DFT results

Au4Sn in C2/m, no. 12
functional: r2SCAN
density of states at the Fermi energy including spin-orbit interaction: 0.28 per eV per atom

Rb4Ce3BiTe8 in R-3m
functional: r2SCAN+rVV10
Bi-site Vzz: -8.27 ×10²¹ V/m²
ηQ(Bi): 0.00
absolute value of eQV_zz/h at the bismuth nucleus: 84.4 MHz
highest ν_NQR(Bi): 14.1 MHz

C5H10N2O6 in P21
functional: r2SCAN+rVV10
single-crystal elastic constant C46: 3.8 GPa

MgGa in I4_1/a, no. 88
functional: r2SCAN
volume per atom: 19.0 Å^3/atom
expt.: volume 19.16 Å³/atom (diffraction)

Ca7Ag2Au2 in Imm2, no. 44
functional: r2SCAN
minimum Ca–Au interatomic distance: 3.02 angstrom
minimum Ca–Ag interatomic distance: 3.03 angstrom

Ti3Ni12Si in P4/mmm, no. 123
functional: r2SCAN
DOS at EF: 0.11 per eV per atom

Pd2AuGa in P4/mmm, no. 123
functional: r2SCAN
minimum Pd–Au interatomic distance: 2.77 angstrom
minimum Pd–Ga interatomic distance: 2.77 angstrom

BiZn2VO6 in P-1
functional: r2SCAN shifted to the HSE06 gap
refractive index in the long-wavelength limit: 2.13
clamped-ion dielectric permittivity ε(∞): 4.55
index of refraction n for 589 nm light: 2.20
long-wavelength birefringence: 0.054
birefringence (λ = 589 nm): 0.058
Abbe value: 22

Pr2OSe2 in P2_1/c, no. 14
functional: r2SCAN
ratio of bulk to shear moduli (K/G): 2.20
compressional wave velocity: 4.45 km s⁻¹
shear wave velocity: 2.37 km s⁻¹
Debye velocity: 2.64 km s⁻¹
Debye temperature: 272 K
glass limit of κ_lat: 0.61 W/(m·K)

CaRuB4 in Cmmm, no. 65
functional: r2SCAN
remark: metallic, and in good metals electrons carry most of the heat
ratio of bulk to shear moduli (K/G): 1.13
compressional wave velocity: 9.31 km s⁻¹
shear wave velocity: 5.93 km s⁻¹
Debye velocity: 6.52 km s⁻¹
Debye temperature: 898 K
glass limit of κ_lat: 2.5 W/(m·K)

HfZr9In2 in P4/mmm, no. 123
functional: r2SCAN
bare conduction-electron plasma energy Ep: 2.79 eV
unscreened plasma energy (minimum over polarisation directions): 2.43 eV
lowest volume plasmon energy Ep: 15.97 eV
negative of the ratio of the real to the imaginary part of the permittivity at 633 nm: 0.25
solar absorptance at zero transmittance: 37 %
daylight transmittance of a 10 nm film: 23 %

barytocalcite barium calcium carbonate
functional: GW (G₀W₀@r2SCAN)
computed E_gap: 8.29 eV

KNa3H4 in I4/mmm
functional: r2SCAN
formation energy relative to the convex hull: 42 meV per atom
crystal binding energy relative to isolated atoms: 1.93 eV/atom
crystallographic density Dx: 1.44 g/cc

Ir2InGa2 in P4/mbm, no. 127
functional: r2SCAN
Ir 5d partial density of states at the Fermi level per eV per Ir atom: 0.30
In 5s partial density of states at the Fermi level per eV per In atom: 0.086
In 5p partial density of states at the Fermi level per eV per In atom: 0.21
Ga 4s partial density of states at the Fermi level per eV per Ga atom: 0.026
Ga 4p partial density of states at the Fermi level per eV per Ga atom: 0.098

K2Co(SeO3)2 in C2/m, no. 12
functional: r2SCAN+U
Curie–Weiss θ: -31 K

CaNiGeSi in Cmcm, no. 63
functional: r2SCAN
single-crystal elastic constant C44: 68.6 GPa
single-crystal elastic constant C55: 42.9 GPa
single-crystal elastic constant C66: 46.4 GPa